Calculated properties

Compound	Symmetry	System	expt.	Functional	Volume [Å³ per atom]
IrSn₂	Fm3̄m, cubic	P = 3 GPa	IrSn2 (Fm-3m) at ambient pressure: volume 21.22 Å³/atom (diffraction)	DFT-PBEsol	20.8
MgSc2O4	I4/mmm	-	-	DFT-r2SCAN	10.8
CdGeSe₂	P6̄m2, hexagonal	-	-	rVV10	31.5
Pt₂Si	P6₃/mmc, hexagonal	P = 16 GPa	Pt2Si (I4/mmm) at ambient pressure: volume 15.49 Å³/atom (diffraction)	PET-OMat-S (machine-learned potential)	14.1
delta1-MoN	-	-	MoN (P63mc): volume 10.01 Å³/atom (diffraction)	DFT (LDA)	9.7
KLaTi₂O₆	P4/mmm, tetragonal	P4/mmm-type order, 67% pairs of dissimilar atoms	-	PET-OMAD-S (machine-learned potential)	11.9
RbNb₄O₅F	P4/mmm, tetragonal	-	-	DFT-r2SCAN	13.4
TiMo	R3̄m, rhombohedral	-	-	DFT-PBE	16.3
C1b NiMnSb	-	-	volume 17.29 Å³/atom (diffraction)	DFT-PBEsol	16.4
KNbO₃	Amm2, orthorhombic	(100)-plane biaxial strain: +2%	unstrained KNbO3 (Amm2): volume 12.94 Å³/atom (diffraction)	PET-OMat-S (machine-learned potential)	14.1
Ga₃BAs₄	P4̄3m, cubic	-	-	DFT-PBE	21.2
orthorhombic PtSi	Pnma, orthorhombic	-	volume 14.95 Å³/atom (diffraction)	DFT-r2SCAN	15.1